DFT results

Experiment gives BN (cubic, F-43m) an electron affinity of -0.3 eV. Calculations on the (110) facet of cubic boron nitride (8.9 Å thick film) with RPBE yield an electron affinity χ of 4.18 eV. With PW91, we obtain for the (11-20) surface of TaNbC2 in P-6m2 (6.1 Å film) a DOS near E_F (about ±0.2 eV) of 0.459 states/eV per atom. With rSCAN, we obtain for the (11-20) surface of SrGaSiH in P3m1 (4.2 Å film) an electron affinity χ of 3.18 eV. In the lab, AlSb (F-43m) shows a volume of 28.86 Å³/atom (diffraction). With PBE+D3(BJ)-ATM, we obtain for AlSb (aluminum antimonide) in I-4m2, tetragonal an average volume per atom of 29.1 Å³/atom.